DFT results

Within PBE+D3(BJ), a sheet of Ga2AlIn3S3Se3 [Cm, #8] (2 ML) (remark: doubtful) is found to have a conduction band minimum below the vacuum level of 3.86 eV.
Within PBEsol, Ti incorporated on the W sublattice (site 1 of 7) in W7TaN8 [Pm, #6] (1/14 substitution) is found to have a DOS near E_F (about ±0.4 eV) of 0.437 states/eV per atom.
The (010) facet of TaLaO4 [P2/c, #13] (17.0 Å thick film) was studied in HSE06@PBE, where its ionisation energy equals 7.89 eV.
Within PBEsol, MoWC [P3m1, #156] is found to have a DOS near E_F (about ±0.2 eV) of 0.465 states/eV per atom and a mean magnitude of the group velocity on the Fermi surface of 6.569 10⁵ m/s.
SnGe3S4 [Pm, #6] was studied in HSE06@PBE, where its theoretical max. energy gap near E_F equals 1.405 eV and its theoretical HOMO-LUMO gap equals 1.405 eV. Experiment gives Ge0.75Sn0.25S (Pnma) a band gap of 1.4 eV (nanostructure, diffuse reflectance).
Within PBE, As incorporated on the C sublattice (site 3 of 10) in TiSiC2 [Cm, #8] (1/20 substitution) is found to have a substitution energy of 2.30 eV.
Within rev-vdW-DF2, WMoO6 [Pmc21] is found to have a theoretical band gap of 1.36 eV.
A sheet of BiSbS3 [P21/m, #11] (3 ML) was studied in HSE06@PBE, where its conduction band minimum below the vacuum level equals 5.01 eV.
A neutral Zr vacancy defect (8-fold site) in Zr3HfO8 [I-42m, #121] (24 atoms per supercell, pure elements as reference) was studied in r2SCAN, where its formation energy E_f equals 18.56 eV.
The (11-20) facet of ScY [P-6m2, #187] (6.9 Å thick film) was studied in PET-OMat-S (machine-learned potential), where its surface energy σ equals 0.98 J/m2.
Cd incorporated on the Ga sublattice in Nb3Ga3N8 [P-6, #174] (1/6 substitution) was studied in PBE (remark: doubtful), where its net spin magnetic moment per cell equals 0.000 Bohr magnetons and its maximum atom-resolved spin moment equals 0.000 Bohr magnetons.
Within PBE, the (110) facet of In2Si2O7 [C2/m, #12] (15.6 Å thick film) is found to have a theoretical band gap of 2.41 eV.
The (110) surface of LiGaO2 [P4/mmm] (8.5 Å film) was studied in RPBE+D3 (remark: doubtful: it includes the strain energy of another functional's geometry), where its surface energy σ equals 0.46 J/m2.
The (100) facet of HgAg2SiTe4 [I-42m, #121] (15.5 Å thick film) was studied in LDA, where its conduction band minimum below the vacuum level equals 4.88 eV.
Ti5SnN6 [C2/m] was studied in PBE, where its DOS near E_F (about ±0.4 eV) equals 0.466 states/eV per atom.
Within PBE, the (100) facet of C54 TiSi2 [Fddd, #70] (6.0 Å thick film) is found to have a DOS near E_F (about ±0.2 eV) of 0.702 states/eV per atom.
A sheet of 1T-SnSSe (4 ML) was studied in PBE+D3(BJ), where its cleavage energy E_cl equals 0.37 J/m2.
Within PBEsol, Hg2Pr [P6/mmm, #191] (remark: not the ground state) is found to have a DOS near E_F (about ±0.2 eV) of 3.436 states/eV per atom, a mean magnitude of the group velocity on the Fermi surface of 0.877 10⁵ m/s, a spin polarisation in the vicinity of the Fermi level of 88.64 % and a maximum atom-resolved spin moment of 2.745 Bohr magnetons.
The (110) facet of ZnHgO2 [Cmmm, #65] (6.1 Å thick film) was studied in PBE+D4 (remark: doubtful: it includes the strain energy of another functional's geometry), where its surface energy σ equals 0.43 J/m2.
The (100) facet of PbCsBr3 [I4/mcm, #140] (8.3 Å thick film) was studied in HSE06@PBE, where its theoretical band gap equals 3.38 eV.
Within PBE, the (11-20) facet of SnGe2Se2Te [P3m1, #156] (6.2 Å thick film) is found to have an ionisation energy of 4.86 eV.
InSc2Y9N12 [C2/m, #12] was studied in PBE (remark: doubtful), where its CBM effective mass equals 0.26 m0.
Within PBE, a (10-10) film of CuScSi (~11 Å thick, indexed on the ordered crystal's axes, outermost Sc replaced by Li) is found to have a work function of 3.63 eV.
zinc-blende InSb [F-43m] was studied in AM05 (remark: doubtful: so small a gap may close between the k-points), where its theoretical band gap equals 0.02 eV. Experimentally, it has a band gap of 0.18 eV (zincblende, 298 K).